DFT results

Q: What does PBEsol give for CdHg2Zn2Te5 (Imm2)?
A: The modulus of rigidity (Hill average) is 17.04 GPa, the polycrystalline Young's modulus (Hill) is 45.36 GPa, the ν$_H$ is 0.331, the longitudinal acoustic velocity (polycrystalline average) is 3.170 km s⁻¹, the shear sound speed (polycrystalline) is 1.593 km s⁻¹ and the Θ$_D$ (elastic) is 168.0 K.

Q: What does r2SCAN give for MgCN2 (R-3m)?
A: The volume per atom is 10.8 Å³/atom.

Task: estimate the PET-OMat-S (machine-learned potential) result for ordered Mg$_{0.5}$Zn$_{0.5}$S (R3m, #160) (-3% (0001) biaxial strain).
Answer: elastic strain energy 14.95 meV atom⁻¹ and ⟨σ$_∥$⟩ (tension positive) -3.838 GPa

Task: estimate the LDA result for half-Heusler LiInGe.
Answer: formation enthalpy -0.29 eV/atom

Task: estimate the r2SCAN+D3(BJ)-ATM result for Sc4La3BiO12 (P1) (+2% biaxial strain in the (001) plane, other dimensions held).
Answer: average high-frequency dielectric constant 4.784 and n$_{avg}$ (long-wavelength limit, mean over directions) 2.187

Task: estimate the r2SCAN result for ordered Ga$_{0.8}$Al$_{0.2}$As$_{0.6}$Sb$_{0.4}$ (R3m, #160) (+1.2% (10-10) biaxial strain).
Answer: frequency of the lowest Γ-point optical mode (negative values denote imaginary frequencies) 39.38 1/cm

Q: What does r2SCAN+rVV10 give for Fe$_2$Ga$_2$S$_5$ (P-3m1, #164) (uniaxial strain ∥ [11-20]: +1.2%) (remark: not the ground state)?
A: The average lateral strain is -0.141 %.

Task: estimate the CHGNet 0.3.0 (machine-learned potential) result for D1a WNi$_4$ (under uniaxial strain of +2% in the [100] direction, other dimensions fixed).
Answer: elastic strain energy 3.852 meV atom⁻¹ and uniaxial stress (tension positive) 5.471 GPa

Q: What does GAM give for ordered Cs$_{0.5}$Rb$_{0.5}$Cd$_{0.5}$Zn$_{0.5}$F$_3$ (F-43m, #216)?
A: The average high-frequency dielectric constant is 2.434, the n$_{avg}$ (long-wavelength limit, mean over directions) is 1.560 and the Δn (n$_e$ − n$_o$) is 0.000.

Q: What does SOGGA give for CsYLuF$_7$ (Amm2, #38)?
A: The formation enthalpy is -3.83 eV/atom.

Q: What does r2SCAN give for SiC (silicon carbide) (Imm2, #44) (pressure: 2 GPa)?
A: The frequency of the lowest Γ-point optical mode (negative values denote imaginary frequencies) is 324.1 1/cm.

Q: What does PET-MAD-S 1.6 (machine-learned potential) give for AlBP$_2$ (P-4m2, #115) (remark: without LO-TO splitting)?
A: The highest phonon wavenumber at q = 0 (without LO–TO splitting) is 683 1/cm.

Q: What does HSE06 give for Lu2SbO2 (I4/mmm) (remark: without LO-TO splitting)?
A: The highest phonon wavenumber at q = 0 (without LO–TO splitting) is 577 1/cm.

Task: estimate the sX-LDA result for HgSbP (P3m1, #156).
Answer: calculated band gap 0.00 eV

Q: What does PBEsol give for LaLuV$_2$O$_8$ (I-4m2, #119) (-0.5% (001) biaxial strain)?
A: The volume per atom is 13.7 Å³/atom.

Q: What does PBEsol give for LiZnP (lithium zinc phosphide) (F-43m, #216) (-3% (111) biaxial strain)?
A: The volume per atom is 14.4 Å³/atom.
When unstrained LiZnP (F-43m) is measured, the volume is 16.08 Å³/atom (diffraction).